First-principles data

Formula; Symmetry; Functional; Remark; Theoretical E_gap [eV]; observed
monoclinic ordered Ba₀.₅Sr₀.₅O₂; C2/m; r2SCAN; -; 3.5; -
Ag3Pb2Cl7; Cm; DD-r2SCANH with spin-orbit coupling; -; 3.8; -
Cs3ErO3; C2/m; an optimally tuned hybrid; 4f levels left out; 4.6; -
anti-Ruddlesden–Popper Ca₄Bi₂O; -; HSE06; -; 1.4; -
Hf₂CS MAX phase; P6₃/mmc; r2SCAN; -; 0.0; -
Sn3MoO6; C2/c; HSE06; -; 2.2; -
NaI3O8; P-4; HSE06; -; 4.7; -
tetragonal Ga₂GeSe; I4̄2d; r2SCAN+rVV10; -; 0.9; -
clinopyroxene-type lithium metavanadate; -; r2SCAN; -; 3.4; band gap = 3.1 eV (powder, 295 K, diffuse reflectance)
KVO3; Pbcm; GW (G0W0@r2SCAN); -; 5.8; band gap = 3.1 eV (powder, 295 K, diffuse reflectance)
GaPSe2S2; C2; HSE06; -; 2.6; -
LuAlO3; Pnma; an optimally tuned hybrid with spin-orbit coupling; -; 8.9; -